First-principles data

HfInSc [P4/nmm] by PBEsol → formation energy from the elements -0.23 eV per atom
NiPtRu2 [Cmmm] by MACE-MPA-0 (machine-learned potential) → formation energy from the elements 0.14 eV per atom
Mo3Ir [Pm-3n] by PBEsol+DMFT → maximum long-time d-shell magnetic moment in the paramagnetic phase 0.141 Bohr magnetons, largest equal-time local magnetic moment of any d shell 1.768 Bohr magnetons, effective mass enhancement 1.109
HP3-S2Si by r2SCAN → lowest zone-centre optic mode frequency (negative when imaginary) 125.1 cm-1
bcc V, uniaxially strained by -0.75% along [111] by BLYP → ρλ figure of merit for c-axis transport 3.525 10⁻¹⁶ Ω m², strain energy per atom 0.035 meV atom⁻¹, tension-positive uniaxial stress -0.262 GPa
Cs2Li2O4Sn [C2/m] by PBEsol → hole effective mass (harmonic mean over directions) 1.727 m_e, isotropic shear modulus μ (Hill approximation) 35.07 GPa, Hill Young's modulus E_H 89.38 GPa, polycrystalline Poisson's ratio ν (Hill average) 0.274, isotropic aggregate V_P 4.419 km s⁻¹
Al3As2In2Sb3 [R3m], (0001) in-plane biaxial strain of -3% by GW (G0W0 from r2SCAN) → calculated band gap E_g 1.24 eV
InGaAlP3 [P3m1] by MACE-MPA-0 (machine-learned potential) → lowest zone-centre optic mode frequency (negative when imaginary) 61.01 cm-1
Nb4Si4TaTi [P4/m], (001) in-plane biaxial strain of +0.5% by SevenNet-0 (machine-learned potential) → V/N 16.0 Å³ per atom
chalcopyrite GaAlAs2 [I-42d] by HSEsol → calculated smallest direct gap 2.006 eV
NbRu2In [R-3m], on the lattice of CrRu2In by r2SCAN → density of electronic states g(E) within roughly 0.4 eV on either side of the Fermi level 0.150 states/eV per atom, ω_max(Γ) of the simulation cell 257.7 cm-1
Cs3RbTe2 [P-4m2], +0.75% biaxial strain in the (001) plane by r2SCAN → lattice constant a 6.320 Å, c-axis lattice parameter 8.807 Å, density 3.490 g/cm3, average nearest-neighbor distance ⟨d_NN⟩ 3.841 Å, d_min(Rb–first shell) 3.820 Å, longest Rb–neighbour distance in the first coordination sphere 3.820 Å
Cd2SSe4Zn3 [R3m], (11-20) in-plane biaxial strain of -3% by PET-OMat-S+D3(BJ) (machine-learned potential) → V/N 23.5 Å³ per atom
Br4I2InTlZn [C2] by PBEsol → hole effective mass (harmonic mean over directions) 0.696 m_e, isotropic shear modulus μ (Hill approximation) 6.31 GPa, Hill Young's modulus E_H 16.98 GPa, polycrystalline Poisson's ratio ν (Hill average) 0.346, isotropic aggregate V_P 2.272 km s⁻¹
As2CdGe [P-4m2] by r2SCAN → V/N 25.4 Å³ per atom
F2LiRb [Cmcm] by r2SCAN (remark: without LO-TO splitting) → highest optical phonon frequency at Γ 521 cm-1
MgCaNi2P2 [P-3m1] by PBEsol → V/N 14.9 Å³ per atom
Ca4CdTe5 [I4/mmm] by PET-OMAD-S (machine-learned potential) → bulk modulus B_0 39 GPa
Al4As6GaIn [P3m1] by PBEsol+D3(BJ) → calculated band gap E_g 0.65 eV
Al2Au2MgSr [P-3m1] by SevenNet-0 (machine-learned potential) → formation energy from the elements -0.59 eV per atom
Li2O [Fm-3m], +4.5% shear strain between [001] and [110] by r2SCAN+D3(BJ) (remark: without LO-TO splitting) → highest optical phonon frequency at Γ 572 cm-1 [expt.: unstrained Li2O (antifluorite, Fm-3m): highest zone-centre phonon 520 cm⁻¹ (powder, Raman spectroscopy)]
Hf2Sn2PtS10 [P-3m1] by TM (remark: doubtful: it includes the strain energy of another functional's geometry) → formation energy from the elements -0.98 eV per atom
MgSnTe2 [R-3m], at a pressure of 2 GPa by r2SCAN → density of electronic states g(E) within roughly 0.2 eV on either side of the Fermi level 0.021 states/eV per atom
S8TiV2W [Pmm2] by vdW-DF2 → V/N 20.1 Å³ per atom
Zr2TaRu6Zn3 [Cmmm] by r2SCAN → calculated band gap E_g 0.00 eV
α-PbO2 [Pbcn] by r2SCAN → longest O–neighbour distance in the first coordination sphere 2.235 Å
HfPd [Pmma] by WC → density of electronic states g(E) within roughly 0.2 eV on either side of the Fermi level 0.887 states/eV per atom, average v_F 3.928 10⁵ m/s
RbScTe2 [P63/mmc] by EV93 → hole effective mass (harmonic mean over directions) 0.386 m_e
InO4Ta [Cmmm] by LDA → V/N 12.0 Å³ per atom [expt.: InO4Ta (P2/c): volume 11.98 Å³/atom (diffraction)]
GeSi3TaW [P4mm], (100) in-plane biaxial strain of +1.6% by PBEsol (remark: without LO-TO splitting) → highest optical phonon frequency at Γ 368 cm-1
BeZn2CdTe4 [P-42m] by PBEsol → bulk modulus B_0 50 GPa
AgAlGeSe4 [I-4] by TM → hole effective mass (harmonic mean over directions) 1.159 m_e